Calculated properties

MnFeCo3Ni3 (Cmmm)
functional: HSE
density of states N(E) averaged over approximately E<sub>F</sub> ± 0.4 eV: 0.240 states/eV per atom
degree of spin polarisation around E<sub>F</sub>: -17.92 %
maximum atom-resolved spin moment: 3.737 μ_B

AgPd<sub>6</sub>Hf (Cmmm, no. 65), chemically ordered, P4/mmm
functional: GGA-PBEsol
remark: doubtful: it relaxed to a cell whose proportions differ from the given one's by over 8%
density of states N(E) averaged over approximately E<sub>F</sub> ± 0.4 eV: 0.818 states/eV per atom

MnIr (P4/mmm, no. 123)
functional: GGA-PBEsol
density of states N(E) averaged over approximately E<sub>F</sub> ± 0.4 eV: 0.974 states/eV per atom
G<sub>VRH</sub>: 194.6 GPa
VRH-averaged elastic modulus E: 469.4 GPa
maximum atom-resolved spin moment: 2.003 μ_B
VRH Poisson's ratio: 0.206
longitudinal wave speed c<sub>L</sub> in a polycrystal: 5.689 km/s

Au<sub>2</sub>V (Cmcm, no. 63)
functional: optB86b-vdW
density of states N(E) averaged over approximately E<sub>F</sub> ± 0.4 eV: 0.944 states/eV per atom
maximum atom-resolved spin moment: 1.807 μ_B

FeF<sub>3</sub> (Pm-3m, no. 221), spin-parallel state
functional: DFT-LDA
density of states N(E) averaged over approximately E<sub>F</sub> ± 0.4 eV: 0.528 states/eV per atom
degree of spin polarisation around E<sub>F</sub>: -45.73 %
maximum atom-resolved spin moment: 3.225 μ_B
measured: FeF3 (Fd-3m): ordered moment = 3.32 μB (for Fe, by neutron scattering)

GaHf<sub>4</sub>S<sub>8</sub> (F-43m, no. 216)
functional: BLYP
density of states N(E) averaged over approximately E<sub>F</sub> ± 0.4 eV: 0.357 states/eV per atom
G<sub>VRH</sub>: 18.32 GPa
VRH-averaged elastic modulus E: 47.18 GPa
elastic stiffness coefficient c<sub>11</sub>: 55.93 GPa
elastic stiffness coefficient c<sub>12</sub>: 27.57 GPa
elastic stiffness coefficient c<sub>44</sub>: 21.75 GPa

Mn<sub>3</sub>GeSn<sub>2</sub> (P6/mmm, no. 191), AFM, alternating (0001) planes
functional: TPSS
density of states N(E) averaged over approximately E<sub>F</sub> ± 0.4 eV: 0.749 states/eV per atom
maximum atom-resolved spin moment: 2.334 μ_B
energy difference ΔE with respect to the ferromagnetically initialised state: 17.29 meV per Mn atom

AlZnY (P6<sub>3</sub>/mmc, no. 194)
functional: r2SCAN+SOC
density of states N(E) averaged over approximately E<sub>F</sub> ± 0.4 eV: 0.523 states/eV per atom